Calculated properties

1T-PdSe2, sheet, 4 layers; LDA+SOC; workfunction 5.4 eV; vs experimental value: PdSe2 (puckered pentagonal layered, Pbca): work function 4.88 eV (film, 20 layers, Kelvin probe force microscopy)
MnAsSe4, sheet; GAM; workfunction 5.1 eV
Mg3Au2Zn4 (#12), (010) facet, 8.5 Å film; HSE06; workfunction 4.0 eV
IrNi5 (#12), (100) facet, 15.0 Å film; HSE06 (remark: doubtful: the cells may be in different spin or electronic states, so their differences needn't come from the stated change); workfunction 4.1 eV
CmAs, (001) film, about 12 Å thick; PBEsol+U; workfunction 3.9 eV
Sc2RhZn (#225), (110) facet, 11.5 Å film; optB86b-vdW; workfunction 3.8 eV
NbW2Ge2Si4 (#107), (110) facet, 4.6 Å film; r2SCAN+SOC; workfunction 4.5 eV
ordered Hf0.75Zr0.25Fe (#123), (110) facet, 8.8 Å film; PBEsol; workfunction 4.3 eV
Y3Co2Sn3 (#12), (010) facet, 8.6 Å film; HSE06; workfunction 4.3 eV
SrAuZnSi2 (#119), (100) facet, 8.5 Å film; rev-vdW-DF2; workfunction 3.9 eV
BaPt2Sb2 (#12), (110) facet, 9.5 Å film; HSE03; workfunction 3.8 eV
Nb2Ru (#164), (11-20) facet, 6.7 Å film; r2SCAN; workfunction 4.5 eV